WTe3Se8 (space group R-3m) (at 4 GPa) was studied in r2SCAN+rVV10, where its unit-cell parameter a equals 7.747 angstrom, its unit cell dimension c equals 17.07 angstrom, its density equals 6.728 g/cm3, its avg. NN distance rNN equals 2.623 angstrom, its minimum distance from Te to its nearest neighbors equals 2.771 angstrom and its longest center-to-vertex distance in the Te coordination polyhedron equals 2.774 angstrom.

FLi (space group I4/mmm) was studied in vdW-DF2, where its cell volume per atom equals 11 Å³ per atom. In the lab, FLi (Fm-3m) shows a volume of 8.17 Å³/atom (diffraction).

Within DFT-PBEsol, Co2Ge2Sr (space group I4/mmm) is found to have a near-Fermi-level density of states (DOS, window half-width ≈ 0.2 eV) of 0.468 states/eV per atom, a direction-averaged ωp of 3.481 eV, an ab-plane unscreened plasma frequency of 3.082 eV, a Drude ħω_p (c-axis component) of 4.166 eV, a direction-averaged ρλ of 19.34 10⁻¹⁶ Ω m² and a bulk resistivity × MFP, basal plane of 21.39 10⁻¹⁶ Ω m².

InSe (space group C2/m) (ε_biax = -1.5% in the (100) plane) was studied in optB88-vdW (remark: doubtful: it relaxed to a cell whose proportions differ from the given one's by over 8%), where its calculated minimum direct energy gap equals 1.000 eV. In experiments on unstrained InSe (hexagonal layered), the smallest direct gap is 1.4 eV.

stannite Cu2CdGeSe4 (space group I-42m) was studied in DFT-HSE06, where its calculated E_gap equals 1.0 eV. Experimentally, it has a band gap of 1.14 eV (powder, external quantum efficiency edge).

Within DFT-PBEsol, AgCu7 (space group Fm-3m) is found to have an E_form of 0.1 eV atom⁻¹.

Within DFT-PBEsol, MgSe4SiTl2 (space group I-42m) is found to have a compression modulus of 31 GPa.

Within PET-OMat-S (machine-learned potential), HfV4W (space group F-43m) (remark: without LO-TO splitting) is found to have a highest-frequency Γ mode without LO–TO splitting of 340 cm⁻¹.

CaLa2VO6 (space group R-3) was studied in DFT-HSE06, where its wavenumber of the lowest-lying optical phonon at the Brillouin zone centre (negative if imaginary) equals -91.64 cm⁻¹.

O4S3Y4 (space group Amm2) was studied in r2SCAN+D3(BJ), where its wavenumber of the lowest-lying optical phonon at the Brillouin zone centre (negative if imaginary) equals 93.34 cm⁻¹, its orientationally averaged electronic relative permittivity εr,∞ equals 5.539 and its mean long-wavelength refractive index equals 2.353.

Within r2SCAN+D3(BJ)-ATM, Be2S4SeZn3 (space group I-4m2) (sheared by +1.2% between the [100] and [001] axes) is found to have an orientationally averaged electronic relative permittivity εr,∞ of 5.372 and a mean long-wavelength refractive index of 2.318.

Within PET-MAD-S 1.6 (machine-learned potential), Ag3AlIn2Zr6 (space group Cmmm) is found to have a compression modulus of 99 GPa.

Within DFT-PBEsol, FrLi3S2 (space group P-3m1) (ε_biax = +2% in the (10-10) plane) is found to have a wavenumber of the lowest-lying optical phonon at the Brillouin zone centre (negative if imaginary) of -74.45 cm⁻¹, an orientationally averaged electronic relative permittivity εr,∞ of 3.029 and a mean long-wavelength refractive index of 1.740.

BGa2N2P (space group Imm2) was studied in PET-MAD-S 1.6 (machine-learned potential), where its Tr(κL)/3 at 300 K equals 77.83 W m⁻¹ K⁻¹ and its isotopically pure lattice thermal conductivity κ_pure at 300 K, averaged over x, y and z equals 84.00 W m⁻¹ K⁻¹.

Within DFT-HSE06, Ag2CdSe4Sn (space group I-42m) is found to have a cell volume per atom of 28 Å³ per atom.

Within HISS, vacancy-ordered double perovskite Br6Cs2Hf (space group Fm-3m) is found to have a wavenumber of the lowest-lying optical phonon at the Brillouin zone centre (negative if imaginary) of 24.28 cm⁻¹.

Hf2PSiTe2 (space group P-4m2) was studied in HSE06+D3(BJ), where its E_form equals -1.0 eV atom⁻¹.

Au2InSnSb2 (space group R3m) was studied in HISS (remark: doubtful: it relaxed to a cell whose proportions differ from the given one's by over 8%), where its calculated E_gap equals 0.0 eV.

Within BLYP, SnGeMo2O8 (space group Imm2) (remark: not the ground state; doubtful: it includes the strain energy of another functional's geometry) is found to have an E_form of -1.6 eV atom⁻¹.

AcAg2BS4 (space group I222) (-3.6% uniaxial strain along [100]) was studied in DFT-HSE06, where its calculated E_gap equals 1.6 eV.

Within vdW-DF-cx, MgN2SrZn (space group I4mm) is found to have a wavenumber of the lowest-lying optical phonon at the Brillouin zone centre (negative if imaginary) of -154.0 cm⁻¹.

Within WC, ZnCdAs2O7 (space group Cc) (remark: doubtful: it includes the strain energy of another functional's geometry) is found to have an E_mix (ref. Zn2As2O7 and Cd2As2O7, both C2/c) of 3.924 meV atom⁻¹.

Within TPSS, AuSn2 (space group Pnnm) (ε_biax = +1.5% in the (010) plane) is found to have a near-Fermi-level density of states (DOS, window half-width ≈ 0.2 eV) of 0.436 states/eV per atom.

F6LiV (space group C2/m) was studied in DFT-r2SCAN, where its E_form equals -3.0 eV atom⁻¹.

AuLaS2 (space group Pmma) was studied in DFT-PBEsol, where its wavenumber of the lowest-lying optical phonon at the Brillouin zone centre (negative if imaginary) equals 26.37 cm⁻¹.

Within MACE-MPA-0 (machine-learned potential), Cu4P (space group I4/m) is found to have an E_form of 0.0 eV atom⁻¹.

Within DFT (LDA), CaGeSi3 (space group Fmm2) is found to have a near-Fermi-level density of states (DOS, window half-width ≈ 0.2 eV) of 0.345 states/eV per atom.

Within DFT-r2SCAN, Cd3S3TeZn (space group Pm) is found to have a calculated minimum direct energy gap of 1.243 eV.

Within PET-OMat-S+D3(BJ) (machine-learned potential), SSe7Sn3Ti (space group P3m1) is found to have an elastic constant C44 of 9.18 GPa and a ν_VRH of 0.269.

Cd7S4Se3 (space group Imm2) was studied in DFT-HSE06, where its calculated E_gap equals 1.8 eV.

FeB-type HfSi (space group Pnma) (+1.12% shear strain between [010] and [100]) was studied in PET-MAD-S 1.6 (machine-learned potential), where its strain energy per atom equals 0.835 meV atom⁻¹ and its tangential stress equals 1.458 GPa.

Within DFT-r2SCAN, B2BaCaO5 (space group C2) is found to have an average of the 4 shortest interatomic distances from the Ca site of 2.258 angstrom.